Simulation summary

[r2SCAN] B3AlN2Sb2 (No. 156): cell volume per atom = 13 A^3/atom
[r2SCAN+D3(BJ)] ZnSnN2 (No. 156): cell volume per atom = 13 A^3/atom
[LDA] GaSb (I-4m2), -2.25% uniaxial strain along [110], other dimensions held (remark: doubtful): total energy per atom referenced to zero strain = 5.545 meV per atom
[PBE] ordered Hf0.5Zr0.5S2 (No. 12), (100) plane strained biaxially by +1% (remark: doubtful): effective mass of electrons = 0.62 m_e
[PBEsol] MgGd (No. 221), in the unit cell of MgSc: bulk modulus B0 = 71 GPa
[PBEsol] Zr3Si3N8 (No. 146), (0001) plane strained biaxially by -1.2%: hole effective mass (harmonic mean over directions) = 1.472 m_e, total energy per atom referenced to zero strain = 4.004 meV per atom, mean biaxial stress (tension positive) = -4.237 GPa
[PBE] KBiZr2O6 (No. 25), uniaxial strain ε = +3.6% along [010] (remark: doubtful): hole effective mass (harmonic mean over directions) = 1.944 m_e
[r2SCAN] ordered W0.5Mo0.5Ge0.5Si1.5 (No. 99), (001) plane strained biaxially by +2%: electronic DOS in a window of about ±0.2 eV centered on the Fermi energy = 0.083 states/eV per atom, total energy per atom referenced to zero strain = 16.00 meV per atom, mean biaxial stress (tension positive) = 9.010 GPa
[LDA] YPtSn (No. 216): electronic DOS in a window of about ±0.2 eV centered on the Fermi energy = 1.111 states/eV per atom, ⟨vF⟩ = 2.808 10⁵ m/s
[MACE-MPA-0+D3(BJ) (machine-learned potential)] In2Al3P2As3 (R3m), at 8 GPa (remark: without LO-TO splitting): highest Γ-point phonon frequency = 463 cm^-1
[PBE] LaAgSTe (P21/c), +1.6% biaxial strain in the (010) plane: cell volume per atom = 26 A^3/atom
[r2SCAN] TaNbN2 (Pm), +2% biaxial strain in the (001) plane: computed band-gap energy = 0.0 eV
[PBE] ZrO2 (No. 137), (110) plane strained biaxially by -1.2%: cell volume per atom = 11 A^3/atom [observed: unstrained ZrO2 (P42/nmc): volume 11.16 Å³/atom (diffraction)]
[MACE-MPA-0 (machine-learned potential)] ZrTaW4N6 (No. 156), (0001) plane strained biaxially by +1%: total energy per atom referenced to zero strain = 1.688 meV per atom, mean biaxial stress (tension positive) = 2.593 GPa
[LDA] ordered InP0.25Sb0.75 (No. 156), (0001) plane strained biaxially by +0.8%: computed band-gap energy = 0.0 eV
[revPBE] MgZn2O3 (No. 156) (remark: doubtful: it includes the strain energy of another functional's geometry): formation energy per atom = -1.7 eV per atom
[PBEsol] Cu2Ti3TeP6O24 (No. 146), (0001) plane strained biaxially by -1.5%: cell volume per atom = 13 A^3/atom
[PBEsol] CuGaSSe (No. 156), uniaxial strain ε = -0.75% along [0001]: cell volume per atom = 20 A^3/atom
[PBEsol] Ag (No. 225): cell volume per atom = 17 A^3/atom [observed: volume 17.05 Å³/atom (293 K, diffraction)]
[PBE+U] Eu3Zn6Ge2 (No. 229): formation energy per atom = -0.3 eV per atom
[PBE] ordered Ga0.25Al0.75P0.25As0.75 (No. 8): computed Eg (direct) = 1.393 eV
[PBEsol] Ruddlesden–Popper Li2SrTa2O7 (No. 139), uniaxial strain ε = +3% along [001]: computed Eg (direct) = 2.572 eV [observed: Li2SrTa2O7 (Cmcm): optical gap 3.9 eV (roughly, at an unstated temperature, by diffuse reflectance, on a powder)]
[optB88-vdW] ordered Mg0.5Zn0.5O (No. 74) (remark: doubtful: it includes the strain energy of another functional's geometry): E − E(R-3m ordering) = -1.643 meV per atom
[r2SCAN] Ti4AlSi3 (No. 6), (010) plane strained biaxially by -2.4%: cell volume per atom = 15 A^3/atom